{"formula": "NbTi3Ge4", "sg": "Pmmm", "xc": "DFT (PBEsol)", "density [g/cm3]": 6.932, "nearest-neighbor distance averaged over all atoms [Å]": 2.605, "unit cell dimension a [Å]": 3.645, "b-axis length [Å]": 4.622, "lattice parameter c [Å]": 7.493, "mean Ge-site bond distance (CN = 12) [Å]": 2.844}
{"formula": "Ru2RhNi", "sg": "P3m1, trigonal", "xc": "PET-OMat-S (machine-learned potential)", "elastic modulus C44 [GPa]": 92.86, "Voigt-Reuss-Hill Poisson ratio ν_VRH": 0.296, "polycrystalline longitudinal sound velocity [km s⁻¹]": 5.977, "speed of sound (shear waves, polycrystal) [km s⁻¹]": 3.215, "Debye temperature derived from elastic moduli [K]": 451.7}
{"formula": "ordered Mo0.375W0.625N", "sg": "P-3m1, trigonal", "xc": "r2SCAN meta-GGA", "remark": "doubtful: the cells may differ in a second way, such as a distortion that only some of them made, so their differences needn't come from the stated change", "near-Fermi-level density of states (DOS, window half-width ≈ 0.4 eV) [states/eV per atom]": 0.419}
{"formula": "Au3CuNi2Sn2", "sg": "Amm2, orthorhombic", "xc": "PET-OMat-S (machine-learned potential)", "min. optical phonon freq. at Γ (imag. as negative) [cm-1]": 43.04}
{"formula": "LaY", "sg": "P-6m2", "xc": "MACE-MPA-0 (machine-learned potential)", "formation energy [eV/atom]": 0.0}
{"formula": "galena (PbS)", "case": "+1.5% strain along [001], no Poisson relaxation", "xc": "DFT-LDA", "remark": "without LO-TO splitting", "highest phonon wavenumber at q = 0 (without LO–TO splitting) [cm-1]": 87, "measured": "unstrained PbS (Fm-3m): highest zone-centre phonon = 65.04 cm⁻¹ (300 K, zone-centre TO phonon)"}
{"formula": "ThCo2Ge2", "sg": "P4/nmm, tetragonal", "case": "ferromagnetic", "xc": "r2SCAN meta-GGA", "remark": "doubtful", "maximum local spin moment [Bohr magnetons]": 0.853}
{"formula": "In2Ga3Al3N8", "sg": "Pm, monoclinic", "case": "(100)-plane biaxial strain: -1%", "xc": "PET-OMAD-S (machine-learned potential)", "cell volume per atom [Å3/atom]": 12}
{"formula": "AlB5N6", "sg": "P-62m", "case": "-1.5% uniaxial strain along [1-100]", "xc": "PBE+D3(BJ)", "hole effective mass mh* harmonically averaged over directions [mₑ]": 1.006, "energy relative to the unstrained structure [meV/atom]": 4.573, "stress along the uniaxial loading direction (positive for tension) [GPa]": -10.22}
{"formula": "RuCoSi4", "sg": "P4/mmm", "xc": "BLYP", "near-Fermi-level density of states (DOS, window half-width ≈ 0.2 eV) [states/eV per atom]": 0.421}
{"formula": "ordered AlSe0.5S0.5", "case": "2D slab", "xc": "r2SCAN+rVV10", "valence band maximum below the vacuum level [eV]": 6.2}
{"formula": "ordered Ge0.25Si0.75", "sg": "P3m1, trigonal", "case": "pressurized to 2 GPa", "xc": "DFT (PBEsol)", "unit cell dimension a [Å]": 3.843, "lattice parameter c [Å]": 19.05, "density [g/cm3]": 3.207, "nearest-neighbor distance averaged over all atoms [Å]": 2.353, "smallest first-neighbour distance of silicon [Å]": 2.344, "longest Si–X distance (X = first-shell neighbor) [Å]": 2.401}